Calculated properties

ReSTe (space group P-6m2)
functional: rVV10
volume per atom: 22.1 Å^3/atom
measured: ReSTe (F-43m): volume 21.11 Å³/atom (296 K, diffraction)